Simulation summary

Q: What does r²SCAN give for a substitutional Te impurity at the As site (site 4 of 4) in ordered Ga$_{2.5}$Al$_{0.5}$NAs$_2$ (Cm) (1 in 12)?
A: The lattice parameter along the a axis is 16.11 Å, the b-axis length is 3.779 Å, the unit cell dimension c is 7.598 Å, the doped-site bond distance d$_{avg}$, averaged over the 4 nearest neighbours is 2.630 Å and the relative change in mean atomic volume is 2.221 %.

Task: estimate the r²SCAN result for a substitutional Ni impurity at the Pd site in Al$_2$CuPd (Fm-3m) (1 in 8).
Answer: lattice parameter along the a axis 5.990 Å, doped-site bond distance d$_{avg}$, averaged over the 8 nearest neighbours 2.530 Å and relative change in mean atomic volume -1.212 %

Q: What does r²SCAN give for HgAg$_2$Br$_2$I$_2$ (C2)?
A: The lattice parameter along the a axis is 8.829 Å, the b-axis length is 12.25 Å and the unit cell dimension c is 6.313 Å.

Task: estimate the r²SCAN result for a substitutional As impurity at the N site in TiHf$_4$CN$_4$ (I4/m) (1 in 16).
Answer: lattice parameter along the a axis 7.214 Å, unit cell dimension c 4.539 Å, doped-site bond distance d$_{avg}$, averaged over the 6 nearest neighbours 2.466 Å and relative change in mean atomic volume 3.485 %

Q: What does PBEsol give for ordered Mg$_{0.5}$Zn$_{0.5}$O (I-42d) (under +0.75% of biaxial strain in the (001) plane)?
A: The lattice parameter along the a axis is 4.576 Å and the unit cell dimension c is 9.089 Å.

Q: What does HSE06 give for Gd2S3-type Sc$_2$O$_3$?
A: The lattice parameter along the a axis is 5.591 Å, the b-axis length is 3.044 Å, the unit cell dimension c is 12.11 Å, the density ρ is 4.443 g/cc, the mean nearest-neighbor separation is 2.087 Å and the minimum atomic pair distance r$_{min}$ is 2.044 Å.
As measured, Sc2O3 (cubic, Ia-3) has a density of 3.864 g/cm³ (298 K).

Q: What does r²SCAN give for CdLaCsTe$_3$ (Cmcm)?
A: The lattice parameter along the a axis is 4.698 Å, the b-axis length is 17.05 Å and the unit cell dimension c is 12.30 Å.
In the lab, CdLaCsTe3 (Cmcm) shows a = 4.639, b = 16.702, c = 12.168 Å (293 K, diffraction, on the paper's own axes).

Task: estimate the HSE06 result for KCN (Pmmn).
Answer: lattice parameter along the a axis 4.233 Å, b-axis length 6.180 Å, unit cell dimension c 5.309 Å, density ρ 1.557 g/cc, mean nearest-neighbor separation 1.732 Å and minimum atomic pair distance r$_{min}$ 1.166 Å
In the lab, it shows a = 4.2 Å (neutron diffraction, on the paper's own axes). In the lab, KCN (cubic, Fm-3m) shows a density of 1.55 g/cm³ (298 K).

Task: estimate the r²SCAN result for NbTaCN (P3m1).
Answer: lattice parameter along the a axis 2.999 Å and unit cell dimension c 5.734 Å

Task: estimate the r²SCAN result for Al substituting for Cd (site 1 of 3) in Cd3HgZn2S6 (P3m1) (1 in 12).
Answer: lattice parameter along the a axis 4.019 Å, unit cell dimension c 20.02 Å, doped-site bond distance d$_{avg}$, averaged over the 4 nearest neighbours 2.287 Å and relative change in mean atomic volume -0.508 %

Q: What does r²SCAN give for a substitutional Pb impurity at the Ti site in AlTi$_2$N MAX phase (6.25% Pb)?
A: The lattice parameter along the a axis is 2.988 Å, the unit cell dimension c is 13.99 Å, the doped-site bond distance d$_{avg}$, averaged over the 3 nearest neighbours is 2.691 Å and the relative change in mean atomic volume is 3.494 %.

Task: estimate the r²SCAN result for a substitutional Bi impurity at the Zn site (site 1 of 2) in ordered Cd$_{0.25}$Hg$_{0.375}$Zn$_{0.375}$S (P-4) (1 in 6).
Answer: lattice parameter along the a axis 5.787 Å, unit cell dimension c 11.58 Å, doped-site bond distance d$_{avg}$, averaged over the 4 nearest neighbours 2.703 Å and relative change in mean atomic volume 4.400 %